First-principles data

Compound; Symmetry; Case; observed; Method; Volume [Å³ per atom]
sinoite (disilicon dinitride oxide); -; -; volume = 11.82 Å³/atom (diffraction); DFT (PBE); 12
NiAs-type PtSn; -; -; volume = 19.81 Å³/atom (diffraction); PET-OMAD-S (machine-learned potential); 20
pyrochlore Er2V2O7; -; -; -; PBE+U; 12
Zr5CoAl3; P63/mcm, #193; -; -; DFT (PBE); 20
NbTaSiGe; Pmm2; at 10 GPa; -; DFT (PBEsol); 15
GeSi2; Cm; at 6 GPa; -; SevenNet-0 (machine-learned potential); 20
Ta3VO10; Amm2, #38; -; -; DFT (PBEsol); 16
CsPt2S3; R-3m; -; -; DFT (PBEsol); 25